## monoclinic RuSb4 in P21/c, monoclinic
HSE06 hybrid DFT results
calculated band gap: 0.00 eV

## tetragonal BaLa2Se4 in I-42d, tetragonal
HSE06 hybrid DFT results
calculated band gap: 2.57 eV

## orthorhombic LaNbO4 in Cmc21, orthorhombic
DD-r2SCANH with spin-orbit coupling results
calculated band gap: 5.07 eV
experiment: LaNbO4 (monoclinic fergusonite, C2/c): band gap = 4.35 eV (powder, UV-vis diffuse reflectance)

## cubic Zn3NF3 in Pm-3m, cubic
HSE06 hybrid DFT results
calculated band gap: 2.95 eV

## rhombohedral Co3Sn3Ge3IrTe6 in R-3, rhombohedral
HSE06 hybrid DFT results
calculated band gap: 1.10 eV

## monoclinic CsAlSe2 in C2/c, monoclinic
evGW0 results
calculated band gap: 4.98 eV

## Sr2RuC18H18Br2Cl4 in P-1
HSE06 hybrid DFT results
calculated band gap: 2.44 eV

## trigonal Al2WSiON4 in P3m1, trigonal
HSE06 hybrid DFT results
calculated band gap: 1.58 eV

## triclinic VW2Se2S2 in P-1, triclinic
HSE06 hybrid DFT results
calculated band gap: 0.76 eV

## tetragonal Ag2BeSnTe4 in I-4, tetragonal
HSE06+D3 results
calculated band gap: 1.22 eV

## rhombohedral TiTe2 in R3m, rhombohedral
r2SCAN+rVV10 results
calculated band gap: 0.00 eV
experiment: TiTe2 (P-3m1): band gap = 0 eV (metallic, no gap)

## orthorhombic AlSi3C3N in Pmn21, orthorhombic
HSE06 hybrid DFT results
calculated band gap: 3.64 eV

## tetragonal In5Bi3 in I4/mcm, tetragonal
r2SCAN+rVV10 results
calculated band gap: 0.00 eV
experiment: band gap = 0 eV (a metal, no gap)

## trigonal MgAl2SnS5 in P-3m1, trigonal
HSE06 hybrid DFT results
calculated band gap: 1.06 eV

## BaIr2Be2 in Fddd
r2SCAN meta-GGA results
calculated band gap: 0.00 eV

## rhombohedral ordered LaGa0.5Al0.5O3 in R-3, rhombohedral
HSE06 hybrid DFT results
calculated band gap: 5.90 eV

## RbK3Si8 in P6/mmm
r2SCAN meta-GGA results
calculated band gap: 0.00 eV

## cubic Hf2MoRe in Fm-3m, cubic
r2SCAN meta-GGA results
calculated band gap: 0.00 eV

## KHI2 in Immm
r2SCANh results
calculated band gap: 4.37 eV

## monoclinic TlNbO2F2 in Pc, monoclinic
DD-RSH-CAM with spin-orbit coupling results
calculated band gap: 5.09 eV

## monoclinic CsMn4O8 in Cm, monoclinic
r2SCAN meta-GGA results
calculated band gap: 0.52 eV

## trigonal Zn4TiMo6N12 in P312, trigonal
r2SCANh results
calculated band gap: 0.76 eV

## hexagonal Ag2PdO3 in P63cm, hexagonal
HSE06 hybrid DFT results
calculated band gap: 1.41 eV

## Li2MgSi4Se2S2 in P-3m1
r2SCAN+rVV10 results
calculated band gap: 0.99 eV